Calculated properties

## ordered PtNiGe0.5Si1.5 (Pm)
PBEsol results
remark: doubtful: it includes the strain energy of another functional's geometry
ΔH_f: -0.58 eV per atom

## AlB3N4 (Imm2), at 1.5 GPa
PBE+D3(BJ) results
computed smallest direct gap: 2.955 eV

## B2 rhodium aluminide, at 10 GPa
LDA results
average volume per atom: 12.3 Å^3/atom

## 2H-SnS2 (P-3m1), +1% biaxial strain in the (0001) plane, other dimensions held
HSE06@PBE results
computed bandgap: 1.96 eV
experiment: unstrained SnS2 (P-3m1): band gap 2.28 eV (single crystal, 300 K, indirect, XPS and IPES)

## As3Ga2In (I-4m2), (001)-plane biaxial strain: -1.6%
PBEsol results
lattice parameter a: 4.033 Å
cell length c: 17.74 Å
ρ: 5.513 g/cm3
mean nearest-neighbour distance: 2.476 Å
minimum first-shell distance around As: 2.451 Å
longest As–neighbour distance in the first coordination sphere: 2.596 Å

## PdAu (R-3m), +2.25% biaxial strain in the (0001) plane
PBE results
computed bandgap: 0.00 eV

## CoMoNbRu (Pmmm)
LDA results
remark: without LO-TO splitting
highest optical phonon frequency at Γ: 276 cm-1

## Ca2MgH4Bi2O10 (P-1)
PBEsol results
average volume per atom: 12.2 Å^3/atom

## rock-salt PbSe (Fm-3m)
GFN1-xTB (tight binding) results
average volume per atom: 26.0 Å^3/atom
experiment: volume 28.67 Å³/atom (298 K, diffraction)

## anatase-type zirconium oxide, uniaxially strained by -1.5% along [001]
LDA results
computed smallest direct gap: 4.036 eV
experiment: unstrained ZrO2 (monoclinic, P21/c): smallest direct gap 5.3 eV (electron energy loss spectroscopy)

## HfZr2TiO8 (P2), at 6 GPa
PBEsol results
lattice parameter a: 5.525 Å
length of lattice vector b: 5.535 Å
cell length c: 5.778 Å
ρ: 5.725 g/cm3
mean nearest-neighbour distance: 1.984 Å
minimum first-shell distance around O: 1.934 Å

## ordered KTa0.5Nb0.5O3 (R3m), at 4 GPa
r2SCAN+rVV10 results
electron effective mass: 0.48 m_0

## S2SeZn3 (P3m1), +2.4% (11-20) biaxial strain, out-of-plane dimension fixed
GLLB-SC results
m_h* (harmonic average over directions): 0.389 m_0

## CoCu2In6Pd3 (P2/m)
PBE results
average distance from the Pd site to its 10 nearest neighbors: 2.763 Å

## ordered Ge0.25Si0.75O2 (C2), +2% (001) biaxial strain, out-of-plane dimension fixed
HSE06@PBE results
computed bandgap: 6.50 eV

## Ag6Br2STe (C2)
PET-MAD-S 1.6 (machine-learned potential) results
remark: doubtful: it relaxed to a cell whose proportions differ from the given one's by over 8%
ΔH_f: -0.27 eV per atom

## Cs2F7MnRb (P4/mbm)
PBE+U results
net spin moment: 0.27 μ_B/atom

## Ag3Cl4Li (C2/m)
HSE06@PBE results
computed smallest direct gap: 2.950 eV

## Mo4Re (C2/m), (001)-plane biaxial strain: -0.5%
PBEsol results
lattice parameter a: 12.79 Å
length of lattice vector b: 4.387 Å
cell length c: 2.721 Å
ρ: 12.52 g/cm3
mean nearest-neighbour distance: 2.673 Å
minimum first-shell distance around Mo: 2.656 Å

## CMoNTi (P3m1), (10-10)-plane biaxial strain: -2.4%
PBEsol results
average volume per atom: 9.7 Å^3/atom

## KNbO3 (Pm-3m), -0.75% biaxial strain in the (110) plane
PBE results
lowest optical-branch frequency at the BZ center (negative for an imaginary mode): -227.3 cm-1

## BaF4Hg (R-3m), at 8 GPa
PBE results
average volume per atom: 16.3 Å^3/atom

## AlInN2 (P4/mmm)
PET-OMAD-S (machine-learned potential) results
ΔH_f: -0.35 eV per atom

## ordered In0.5Ga0.5N (R3m)
PBE results
computed bandgap: 0.23 eV
experiment: In0.5Ga0.5N (alloy, wurtzite, P63mc): band gap 1.75 eV (film, 295 K, optical absorption)